DFT results

Compound & Space group & System & lab value & Theory & Remark & Result \\
\hline
GeBi$_{2}$S$_{2}$Te$_{2}$ & - & ultrathin sheet, +3.2% in-plane uniaxial strain perpendicular to the shortest lattice vector & - & DFT (r2SCAN) & doubtful & electron affinity 4.86 eV \\
monoclinic ordered Sn$_{0.5}$Si$_{0.5}$O$_{2}$ & P2, no. 3 & -4.5% uniaxial deformation along [010], cell otherwise fixed & - & DFT (PBEsol) & - & energy relative to the unstrained cell 4.048 meV/atom; uniaxial stress, positive in tension -1.807 GPa \\
monoclinic Fe$_{3}$Se$_{4}$ & - & opposite spins on successive (010) layers & Fe3Se4 (C2/m): saturation moment per atom = 0.09857 μB (experimental value quoted from Adachi 1961) & DFT (PBE) & - & magnetic moment 0.00 μB/atom \\
HfZr3Se8 & P-3m1 & +1% biaxial strain in the (0001) plane & - & HSEsol & - & calculated band gap 0.64 eV \\